Simulation summary

DFT (r2SCAN) run on ScRh2Ni (P4/mmm), on the lattice of ScRh2Pt finished: net magnetic moment μ = 0.3 μ_B/atom
SCAN+rVV10 run on VSn2Se4Te2 (C2/m, #12) (remark: not the ground state) finished: net magnetic moment μ = 0.2 μ_B/atom
optPBE-vdW run on FeRh3Al2 (P4/mmm, #123), -3% strain applied along the [100] axis finished: net magnetic moment μ = 0.7 μ_B/atom
r2SCAN+rVV10 run on Mn3Sn (Fm-3m, #225) (remark: not the ground state) finished: net magnetic moment μ = 2.7 μ_B/atom
BLYP run on Mn3ZnC (Pm-3m, #221), ε_biax = +2.4% in the (110) plane finished: net magnetic moment μ = 1.4 μ_B/atom [experiment: unstrained Mn3ZnC (perovskite, Pm-3m): saturation moment per atom = 0.6 μB]
DFT (r2SCAN) run on TiMnAu4 (Cmmm, #65) finished: net magnetic moment μ = 0.8 μ_B/atom
r2SCAN+D3(BJ) run on VPt2S5Se (P3m1, #156) finished: net magnetic moment μ = 0.1 μ_B/atom
DFT-PBEsol run on NbVRh2Pt2Zn2 (C222, #21) (remark: doubtful: it relaxed to a cell whose proportions differ from the given one's by over 8%) finished: net magnetic moment μ = 0.1 μ_B/atom
r2SCAN+rVV10 run on Mo3Mn3Ir3Si2Ge (Imm2, #44) (remark: doubtful) finished: net magnetic moment μ = 0.5 μ_B/atom
DFT (r2SCAN) run on WCu3 (Pm-3m) finished: net magnetic moment μ = 0.4 μ_B/atom
r2SCAN+SOC run on FePd (iron palladium) (I41/amd, #141) finished: net magnetic moment μ = 1.8 μ_B/atom [experiment: Fe0.5Pd0.5 (alloy, Fm-3m): saturation moment per atom = 1.604 μB]
hybrid DFT (HSE06) run on Mn2GaSi (P4/mmm), on the lattice of Mn2AlSi (remark: doubtful: the cells may be in different spin or electronic states, so their differences needn't come from the stated change) finished: net magnetic moment μ = 1.5 μ_B/atom
rVV10 run on 1T-VSe2 (P-3m1) finished: net magnetic moment μ = 0.3 μ_B/atom
DFT (r2SCAN) run on BaCoNiSb2 (I-4m2, #119) finished: net magnetic moment μ = 0.4 μ_B/atom
hybrid DFT (HSE06) run on ScV3O6 (R3, #146) finished: net magnetic moment μ = 0.6 μ_B/atom
r2SCAN+rVV10 run on Fe3Zn (R-3m, #166) finished: net magnetic moment μ = 1.9 μ_B/atom